Compound	Symmetry	System	Theory	Result	measured
FeCoNi	P3m1	+2% uniaxial strain along [0001]	PBEsol	strain averaged over the two transverse directions -0.424 %	-
TiTaAl6	#65	+3% equibiaxial strain in (010)	PBE	D(E) averaged from about 0.2 eV below to about 0.2 eV above E_F 0.355 states/eV per atom; strain energy 23.66 meV atom⁻¹; mean in-plane normal stress in the tension-positive convention 7.496 GPa	-
ZrTa4C5	#166	-1.5% equibiaxial strain in (0001)	PET-OMAD-S (machine-learned potential)	strain energy 7.349 meV atom⁻¹; mean in-plane normal stress in the tension-positive convention -7.086 GPa	-
HfTiO4	Pmmm	-	r²SCAN	unit-cell edge length a 3.098 Å; cell length b 6.649 Å; unit cell dimension c 6.685 Å; ρ_calc 7.002 g/cm3; mean nearest-neighbor separation 2.001 Å; minimum first-shell distance around Hf 2.030 Å	HfTiO4 (Pbcn): density = 7.21 g/cm³
tetrataenite (NiFe)	-	-0.5% equibiaxial strain in (001)	PBE	unit-cell edge length a 2.502 Å; unit cell dimension c 3.593 Å; ρ_calc 8.456 g/cm3; mean nearest-neighbor separation 2.502 Å; minimum first-shell distance around Ni 2.502 Å; longest Ni–neighbour distance in the first coordination sphere 2.521 Å	unstrained NiFe (tetrataenite, P4/mmm): density = 8.28 g/cm³; unstrained NiFe (tetrataenite, tetraauricupride type, P4/mmm): a = 2.533, c = 3.582 Å (primitive tetragonal cell, Z=1)
matlockite (PbFCl)	P4/nmm	-1.5% biaxial strain in the (001) plane	HSE06@PBE	calculated band gap 4.4 eV	unstrained PbFCl (P4/nmm): optical gap = 4.59 eV (single crystal, transmission edge)
MgZn4O5	#160	-	PBE	electron effective mass 0.18 m0	-
AuAsF4	#65	-	PBE	electron effective mass 0.71 m0	-